At the r2SCAN meta-GGA level, Pt6Zn5Si (space group Immm) shows a Pt 5d electron count per atom (filled states) of 9.2, an E$_{F}$-referenced center of mass of the occupied Pt 5d partial DOS of -3.99 eV, a Zn 3d electron count per atom (filled states) of 10, an E$_{F}$-referenced center of mass of the occupied Zn 3d partial DOS of -7.79 eV, a Si 3p electron count per atom (filled states) of 3.0 and an E$_{F}$-referenced center of mass of the occupied Si 3p partial DOS of -5.71 eV.
According to r2SCAN meta-GGA, TaNi$_{8}$ intermetallic (space group I4/mmm, tetragonal) has a mean Ta Bader volume of 12.0 Å³ and a mean Ni Bader volume of 11.1 Å³.
At the r2SCAN meta-GGA level, Mg$_{3}$RhCu$_{2}$ intermetallic (space group P-3m1, trigonal) shows a volume-normalized absorption cross section of a small nanosphere in water (400–700 nm) of 21 μm²/μm³ and a volume-normalized absorption cross section of a small nanosphere in water (700–1350 nm) of 3.8 μm²/μm³.
At the r2SCAN meta-GGA level, Ba$_{2}$(TeO$_{2}$)(TeO$_{3}$) (space group Pm, monoclinic) shows a bulk modulus divided by modulus of rigidity of 2.43, a longitudinal acoustic velocity of 3.58 km s⁻¹, a S-wave velocity V$_{S}$ of 1.85 km s⁻¹, a mean sound velocity v$_{m}$ of 2.07 km s⁻¹, a Debye temperature (Θ$_{D}$) of 224 K and an amorphous limit of the lattice thermal conductivity of 0.54 W/(m·K).
At the r2SCAN meta-GGA level, ZrTi$_{2}$Sb$_{3}$ (zirconium titanium antimonide) (space group Pmc2$_{1}$, orthorhombic) shows a V/N of 22.7 Å³ per atom.
At the r²SCAN+U+rVV10 level, TlCu$_{3}$Br$_{8}$ (thallium copper bromide) (space group Pm, monoclinic) shows a net spin magnetic moment including spin–orbit interaction of 1.74 μB per formula unit.
According to r2SCAN meta-GGA, Rb2KZn2F7 (space group I4/mmm) has a formation energy of -2.85 eV atom⁻¹.
According to r2SCAN meta-GGA, 2H-CuAlO$_{2}$ (space group P6$_{3}$/mmc, hexagonal) has a bulk modulus B$_{0}$ of 188 GPa. Experimentally, CuAlO2 (R-3m) has a bulk modulus of 200 GPa (high-pressure X-ray diffraction).
At the r2SCAN meta-GGA level, MgFe$_{22}$B$_{6}$ (magnesium iron boride) (space group Fm-3m, cubic) shows a N_3d(E$_{F}$) of Fe in states/(eV·Fe atom) of 0.66 and a N_2p(E$_{F}$) of B in states/(eV·B atom) of 0.22.
At the r2SCAN meta-GGA level, Ti$_{2}$NbPt intermetallic (space group P4$_{2}$/mmc, tetragonal) shows a Ti 3d electron count per atom (filled states) of 2.9, an E$_{F}$-referenced center of mass of the occupied Ti 3d partial DOS of -1.43 eV, a Nb 4d electron count per atom (filled states) of 4.4, an E$_{F}$-referenced center of mass of the occupied Nb 4d partial DOS of -2.20 eV, a Pt 5d electron count per atom (filled states) of 8.8 and an E$_{F}$-referenced center of mass of the occupied Pt 5d partial DOS of -4.24 eV.
According to r2SCAN meta-GGA, Y$_{2}$Pd$_{6}$As$_{3}$ (yttrium palladium arsenide) (space group P-62m, hexagonal) has a spectral width of the indefinite-permittivity range of 0.00 eV and a mean ε2 over 800–2500 nm (interband only, no Drude term) of 37.
According to r²SCAN+rVV10, IrV$_{2}$S$_{6}$ (iridium vanadium sulfide) (space group P-1, triclinic) has an elastic stiffness constant C$_{24}$ of -10.9 GPa, an elastic stiffness constant C$_{25}$ of 0.0 GPa, an elastic stiffness constant C$_{26}$ of -0.8 GPa, an elastic stiffness constant C$_{34}$ of -36.9 GPa, an elastic stiffness constant C$_{35}$ of 0.4 GPa and an elastic stiffness constant C$_{36}$ of 0.0 GPa.
According to r²SCAN+rVV10, Cs2OsBr2F4 (space group Fmmm) has a mean Cs Bader volume of 35.4 Å³, a mean Os Bader volume of 12.9 Å³, a mean Br Bader volume of 33.6 Å³ and a mean F Bader volume of 15.6 Å³.
At the r2SCAN meta-GGA level, CaCuGa$_{2}$Al intermetallic (space group I-4m2, tetragonal) shows a reflectance trough wavelength of 400 nm and a R$_{min}$ at the reflectivity dip of 45 %.
According to r²SCAN+rVV10, SnTe$_{3}$ (tin telluride) (space group Cmcm, orthorhombic) has an E$_{F}$-referenced center of mass of the occupied Te 5p partial DOS of -2.92 eV.
At the r²SCAN+rVV10 level, CuTc$_{2}$O$_{8}$ (copper technetium oxide) (space group P-1, triclinic) shows a formation energy relative to the convex hull of 0.0 meV/atom, a cohesive energy per atom of 5.00 eV atom⁻¹ and a density ρ of 4.13 g cm⁻³.